Simulation summary

According to PBE+D3(BJ), SnPt4Se10 in C2/m, #12 has a lattice constant a of 11.97 Å, a lattice constant b of 3.803 Å, a lattice constant c of 14.04 Å, a density of 8.977 g/cm³, a mean distance to the nearest neighbour of 2.535 Å and a β of the conventional cell of 102.3 °. According to HSE06@PBE, the (100) surface of Ga3As2Sb in C2 (12.4 Å film) has an ionization energy of 5.06 eV. At the PBE+D3(BJ) level, zinc telluride(110) surface (4.4 Å slab) shows a calculated smallest direct gap of 2.346 eV. As measured, bulk ZnTe (F-43m) has a band gap of 2.26 eV (298 K). According to PBEsol+SOC, a thin (0001)-oriented layer of titanium (around 12 Å in thickness) has a density of states within about 0.2 eV of the Fermi level of 1.440 states/eV per atom. According to PBE, PdNiBi2(10-10) surface in P-3m1, #164 (14.7 Å slab) has a work function of 4.16 eV. At the PBE level, titanium at the vanadium position in sodium orthovanadate in I-42m, #121 (1/4 substitution) shows a net spin moment of the cell of 1 μB and a largest spin moment on one atom of 0.193 μB. According to PBE+D3(BJ), LiC(010) surface in Immm, #71 (21.7 Å slab) (remark: doubtful: it includes the strain energy of another functional's geometry) has a surface energy of 1.11 J/m². According to PBE+D3, rock-salt silver chloride(001) surface in Fm-3m, #225 (14.0 Å slab) (remark: doubtful: it includes the strain energy of another functional's geometry) has a surface energy of 0.37 J/m². At the PBEsol level, the (010) surface of Cd3SSeTe in Imm2 (4.4 Å film) (remark: doubtful: it includes the strain energy of another functional's geometry) shows a surface energy of 0.27 J/m². According to LDA, a neutral Sc vacancy (site 2 of 2) in YSc4N5 in C2/m (30-atom cell) (remark: doubtful: the moment doesn't fit the electron count, so bands are partly filled on this k-mesh) has a calculated widest gap near the Fermi level of 0.439 eV and a calculated gap between filled and empty levels of 0.000 eV. According to LDA, copper at the cobalt position (next to 8 Co and 4 Ta) in ordered Ta0.5Nb0.5Co3 in P4/mmm, #123 (16.7% Cu doping) has a net spin moment of the cell of 0.002 μB and a largest spin moment on one atom of 0.001 μB. At the PBEsol level, a neutral vacancy on the silicon sublattice (site 4 of 4) in ordered Sn0.2Si0.8C in Cm, #8 (30-atom supercell) shows a mean outward shift of the defect site's first shell of neighbours of 0.178 Å and a largest shift of a host atom of 0.228 Å. At the MACE-MPA-0 (machine-learned potential) level, a neutral germanium antisite on the molybdenum site in MoGeSi in I4mm, #107 (27-atom simulation cell, with respect to the elemental phases) shows a formation energy of 3.64 eV. According to MS2, the (110) surface of zinc-blende GaP in F-43m (7.8 Å film) has a calculated smallest direct gap of 2.176 eV. Measurements on bulk GaP (zincblende, F-43m) find a smallest direct gap of 2.8 eV (0 K). At the r2SCAN+D3(BJ) level, a two-dimensional crystal of tin dioxide in P63mc, #186 (3-layer-thick film) (remark: doubtful) shows an electron affinity of 5.96 eV. In experiments on SnO2 (P42/mnm), the electron affinity is 4.8 eV. According to PBEsol, Hf substituting for Y in YSc2N3 in P-3m1 (1 in 6) has a density of states within about 0.4 eV of the Fermi level of 0.069 states/eV per atom. At the SevenNet-0 (machine-learned potential) level, MnRh(110) surface in Pm-3m, #221 (12.7 Å slab) shows a surface energy of 1.51 J/m². At the PBE+D3(BJ) level, a two-dimensional crystal of MoReS2Se2 in Cm, #8 (2-layer-thick film) shows a density of states within about 0.2 eV of the Fermi level of 0.444 states/eV per atom. According to PBEsol, scandium at the titanium position in TiVC2 in P4/mmm, #123 (1/8 substitution) has a substitution energy of 1.20 eV. According to PET-MAD-S 1.6 (machine-learned potential), hafnium at the tantalum position in C15 TaV2 in Fd-3m, #227 (1/8 substitution) has a substitution energy of 0.62 eV. At the PBE level, ordered HgS0.2Se0.4Te0.4(11-20) surface in R3m, #160 (6.8 Å slab) shows a mean distance to the nearest neighbour of 2.662 Å, a distance between the film's outermost nuclei of 5.147 Å and a shortest distance between two atoms of 2.512 Å. At the optB88-vdW level, ordered Hf0.5Ti0.5Si(010) surface in P21/m, #11 (3.7 Å slab) shows a calculated band gap of 0.00 eV. At the PBEsol level, silver(111) surface (4.7 Å slab) shows a work function of 4.68 eV. Experiment gives it a work function of 4.6 eV (fcc, (111) face, 300 K, UPS secondary electron cutoff). At the r2SCAN level, ordered ZnS0.4Te0.6(11-20) surface in R3m, #160 (6.1 Å slab) shows an electron affinity of 3.52 eV.